DFT results

rhombohedral Ir$_{3}$WO$_{8}$ [No. 148] (-1.2% biaxial strain in the (0001) plane) was studied in DFT (PBEsol), where its volume equals 9.7 Å³/atom.
orthorhombic Pt$_{2}$MoSi$_{3}$ [No. 26] was studied in r²SCAN+rVV10, where its volume equals 14.6 Å³/atom. In experiments on it, the volume is 14.57 Å³/atom (293 K, diffraction).
Within EAM (force field), B11 CuTi (-0.8% uniaxial strain along [100]) is found to have a volume of 14.8 Å³/atom. Experimentally, unstrained CuTi (P4/nmm) has a volume of 14.22 Å³/atom (diffraction).
Within rev-vdW-DF2, trigonal RePtSe$_{4}$ [No. 156] (at 1.5 GPa) is found to have a volume of 20.9 Å³/atom.
Within PET-OMat-S (machine-learned potential), rhombohedral TaZrC$_{2}$ [No. 166] is found to have a volume of 12.0 Å³/atom.
monoclinic SnGeO$_{4}$ [No. 14] (-1% biaxial strain in the (001) plane) was studied in rigid-ion Morse (force field), where its volume equals 10.5 Å³/atom.
Within DFT-LDA, monoclinic CdSnO$_{2}$ [No. 11] is found to have a volume of 16.5 Å³/atom.
cubic BiNbBaNaO$_{6}$ [No. 216] (at 12 GPa) was studied in DFT (PBE), where its volume equals 14.1 Å³/atom.
Within SevenNet-0 (machine-learned potential), SmB5P [No. 99] (uniaxially strained by +3.6% along [001]) is found to have a volume of 11.9 Å³/atom.
α-sodium hydroxide (at 6 GPa) was studied in PBE+D3, where its volume equals 8.8 Å³/atom. In experiments on NaOH (P21/m) at ambient pressure, the volume is 10.98 Å³/atom (diffraction).
Within PET-OMat-S (machine-learned potential), trigonal Al$_{4}$PAs$_{3}$ [No. 156] is found to have a volume of 22.8 Å³/atom.
Within revPBE, WTiCN [R3m] is found to have a volume of 10.3 Å³/atom.
Within Stillinger-Weber (force field), Zn2Hg2Se3Te [Pm] (at 4 GPa) is found to have a volume of 25.0 Å³/atom.
Within optB88-vdW, GeSiC2 [P-6m2] (at 8 GPa) is found to have a volume of 13.3 Å³/atom.
Within RPBE, trigonal CdMgS$_{2}$ [No. 156] is found to have a volume of 25.4 Å³/atom.
Within RPBE, VW2 [Fmmm] (+0.8% biaxial strain in the (001) plane) is found to have a volume of 15.6 Å³/atom.
tetragonal Ru$_{2}$Ni [No. 139] was studied in DFT (PBEsol), where its volume equals 12.5 Å³/atom.
rhombohedral Pb$_{5}$S$_{3}$Se$_{2}$ [No. 166] was studied in PET-OMAD-S (machine-learned potential), where its volume equals 26.8 Å³/atom.
BiInSb2Te6 [R3m] (at 1 GPa) was studied in PBE+D3(BJ), where its volume equals 30.9 Å³/atom.
Within DFT-LDA, CdAlS2Cl [P2/m] is found to have a volume of 21.6 Å³/atom.
SnCSi6 [R3m] was studied in DFT (PBEsol), where its volume equals 18.6 Å³/atom.
trigonal MoWS$_{3}$Se [No. 156] was studied in DFT-LDA, where its volume equals 17.6 Å³/atom.
rhombohedral Ni$_{3}$Co$_{3}$FeMn [No. 166] (+1.5% biaxial strain in the (0001) plane) was studied in MACE-MPA-0 (machine-learned potential), where its volume equals 11.5 Å³/atom.
Within r2SCAN meta-GGA, Ti4In2BO [P-3m1] is found to have a volume of 15.4 Å³/atom.
Within r2SCAN meta-GGA, trigonal Ti$_{2}$Te$_{3}$ [No. 163] (-1.6% uniaxial strain along [0001]) is found to have a volume of 25.2 Å³/atom.
Within r2SCAN meta-GGA, SnGeSi6 [Amm2] (-0.8% uniaxial strain along [010]) is found to have a volume of 21.9 Å³/atom.
SrCd2As2 [P-3m1] was studied in PET-OMat-S (machine-learned potential), where its volume equals 26.5 Å³/atom.
TiMoN [Fdd2] was studied in DFT (PBEsol), where its volume equals 11.8 Å³/atom.
trigonal Co$_{7}$GeSi [No. 156] (at 9 GPa) was studied in DFT (PBE), where its volume equals 10.7 Å³/atom.
diamond-cubic germanium [No. 227] was studied in r²SCAN+rVV10, where its volume equals 22.8 Å³/atom. As measured, it has a volume of 22.63 Å³/atom (diffraction).
Within DFT (PBEsol), tetragonal Pt$_{2}$Fe$_{3}$ [No. 123] (no spin) is found to have a volume of 12.0 Å³/atom.
rhombohedral In$_{2}$PSb [No. 160] (at 4 GPa) was studied in DFT (PBEsol), where its volume equals 28.5 Å³/atom.